First-principles data

* orthorhombic silicon(IV) selenide, (100) plane strained biaxially by +3%: rev-vdW-DF2 cell volume per atom 28.8 A^3/atom; vs lab value: unstrained SiSe2 (Ibam): volume = 28.25 Å³/atom (diffraction)
* TaMo3S6Te2 (P-6m2): PBE+D3(BJ) cell volume per atom 19.1 A^3/atom
* RhNi<sub>3</sub>CuAl<sub>5</sub> intermetallic (P4mm, tetragonal): SevenNet-0 (machine-learned potential) cell volume per atom 12.6 A^3/atom
* Cd2AlIn3O8 (R-3m), +1.2% biaxial strain in the (0001) plane: PET-MAD-S 1.6 (machine-learned potential) cell volume per atom 13.1 A^3/atom
* elemental manganese (Im-3m, cubic): DFT-PBEsol cell volume per atom 10.4 A^3/atom; vs lab value: Mn (I-43m): volume = 12.21 Å³/atom (298 K, diffraction)
* HgZn2SeTe2 (P3m1), at 6 GPa: DFT (r2SCAN) cell volume per atom 26.1 A^3/atom
* ordered Hg<sub>0.5</sub>Cd<sub>0.5</sub>Se<sub>0.5</sub>Te<sub>0.5</sub> (P4/mmm, tetragonal): PET-OMat-S (machine-learned potential) cell volume per atom 26.6 A^3/atom
* AlAsGaN (P3m1, trigonal): DFT-PBE cell volume per atom 16.7 A^3/atom
* HfZr3Ti2N6 (Amm2), -1.5% biaxial strain in the (001) plane: MACE-MPA-0 (machine-learned potential) cell volume per atom 11.2 A^3/atom
* GeSiS4 (I-4), +2.4% uniaxial strain along [110]: MACE-MPA-0+D3(BJ) (machine-learned potential) cell volume per atom 22.5 A^3/atom
* CdI2-type hafnium(IV) selenide, (0001) plane strained biaxially by -1%: DFT (LDA) cell volume per atom 22.8 A^3/atom
* nickel magnesium aluminum carbide Ni<sub>6</sub>MgAlC<sub>2</sub> (P4/mmm, tetragonal), at 15 GPa: AM05 cell volume per atom 9.9 A^3/atom
* tungsten(IV) oxide (P2<sub>1</sub>/c, monoclinic): DFT-PBE cell volume per atom 10.3 A^3/atom; vs lab value: volume = 11.09 Å³/atom (diffraction)
* IIn<sub>2</sub>P (P-6m2, hexagonal): DFT (LDA) cell volume per atom 33.6 A^3/atom
* Fe<sub>3</sub>Co<sub>2</sub>Ni intermetallic (Cmmm, orthorhombic), (001) plane strained biaxially by +1%: DFT-PBE cell volume per atom 11.5 A^3/atom
* beta-elemental tin (I4<sub>1</sub>/amd, tetragonal): PBE+D3(BJ) cell volume per atom 27.0 A^3/atom; vs lab value: volume = 27.05 Å³/atom (diffraction)
* niobium molybdenum nitride NbMoN<sub>2</sub> (Cm, monoclinic), (001) plane strained biaxially by +2%: DFT-PBEsol cell volume per atom 10.4 A^3/atom
* ordered Mg<sub>0.8</sub>Hg<sub>0.2</sub>Te (Imm2, orthorhombic): DFT (LDA) (remark: doubtful: the cell isn't fully relaxed) cell volume per atom 33.3 A^3/atom
* ScTaO4 (I-4m2): DFT-PBE cell volume per atom 13.5 A^3/atom
* Ba2ZrPbO6 (P4/mmm), +1.2% biaxial strain in the (001) plane: DFT-PBEsol cell volume per atom 15.3 A^3/atom
* ordered Cs<sub>0.5</sub>K<sub>0.5</sub>GeBr<sub>3</sub> (Pm, monoclinic), -3% axial strain in the [100] direction: PET-OMAD-S (machine-learned potential) cell volume per atom 34.2 A^3/atom
* spinel CoNi<sub>2</sub>S<sub>4</sub>, (001) plane strained biaxially by -2.4%: DFT-PBEsol cell volume per atom 13.7 A^3/atom
* CdZn2Te3 (C2221), +2.25% biaxial strain in the (100) plane: DFT (r2SCAN) cell volume per atom 31.2 A^3/atom
* ordered Ba<sub>0.5</sub>Sr<sub>0.5</sub>TiO<sub>3</sub> (P4/mmm, tetragonal): DFT-PBEsol cell volume per atom 12.1 A^3/atom